ZrSnS4 [Imma]; HSE06@PBE; theoretical minimum vertical band gap 1.163 eV
RuCuAl4 [I422]; DFT (PBEsol); density of electronic states g(E) within roughly 0.2 eV on either side of the Fermi level 0.495 states/eV per atom
2H-SnS2, freestanding sheet, 2-layer slab; optB88-vdW; theoretical energy band gap 1.34 eV [experimental value: SnS2 (P-3m1): band gap 2.27 eV (monolayer)]
HfO2 [P42/nmc], (100) surface, 3.6 Å film; HSE06@PBE; theoretical minimum vertical band gap 5.757 eV [experimental value: bulk HfO2 (monoclinic, P21/c): smallest direct gap 5.61 eV (powder, 300 K, diffuse reflectance)]
(001)-oriented Ta3Ge4Si2 surface [C2], 20.0 Å thick film; optB86b-vdW (remark: doubtful: it includes the strain energy of another functional's geometry); specific surface energy 2.26 J/m^2
Si2N2O [Cmc2_1], Ge_{Si}, 1 of 12 replaced; HSE06@PBE; theoretical largest spacing between adjacent energy levels near the Fermi level 6.088 eV; theoretical E_LUMO − E_HOMO 6.088 eV
SnGeTi2O8 [Pmmm]; MACE-MPA-0 (machine-learned potential); V/N 11.0 Å3/atom
HfTe2 [P-3m1], freestanding sheet, 2-layer slab; DFT-LDA; electron work function 5.01 eV